DFT results

3R-YCuO2, (0001) in-plane biaxial strain of +3%, no out-of-plane cell relaxation
functional: PBEsol
calculated direct band gap: 2.630 eV

Fr3KBr4 (Cmmm), -1.5% uniaxial strain along [010]
functional: HSE06
calculated direct band gap: 4.947 eV
E_strain: 0.961 meV atom⁻¹
uniaxial tensile stress (negative in compression): -0.407 GPa

C6H8N10O10 (P-1), under 3 GPa pressure
functional: r2SCAN+D3(BJ)
calculated direct band gap: 2.410 eV

ordered Cd0.4Zn0.6Se (I-4m2)
functional: HSE06
calculated direct band gap: 1.846 eV
direction-averaged hole mass m_h (harmonic mean): 0.299 m_e

H2 Hf1 Se1 (R3m)
functional: RS-DDH
calculated direct band gap: 1.114 eV

MgZn2Cl6 (C2/m)
functional: evGW0@r2SCAN
calculated direct band gap: 7.483 eV

Ag1 I6 Ta1 (C2/m), same cell size and shape as NaTaI6
functional: HSE06+D3
calculated direct band gap: 1.085 eV

α-nitrogen (Pa-3)
functional: OFR2
calculated direct band gap: 7.363 eV
observed: N2 (Pa-3): optical gap 8.5 eV (film, 6 K, VUV absorption)

chalcopyrite cadmium tin arsenide, ε_biax = +1.5% in the (110) plane
functional: HSE06
calculated direct band gap: 0.190 eV
observed: unstrained CdSnAs2 (chalcopyrite, I-42d): band gap 0.26 eV (298 K)

ordered Cd0.5Zn0.5Te (Pna21), -2.4% [001] uniaxial strain
functional: HSE06
calculated direct band gap: 1.908 eV

ordered Hf0.75Ti0.25O2 (P-4m2), same cell size and shape as Hf3ZrO8
functional: HSE06
calculated direct band gap: 3.724 eV

kyanite (Al2SiO5) (P-1), (001) in-plane biaxial strain of +2%, no out-of-plane cell relaxation
functional: HSE06
remark: doubtful: a label or description may not fit the structure that was computed
calculated direct band gap: 7.392 eV
observed: unstrained Al2SiO5 (kyanite, P-1): band gap 9.4 eV (300 K, normal-incidence specular reflectance)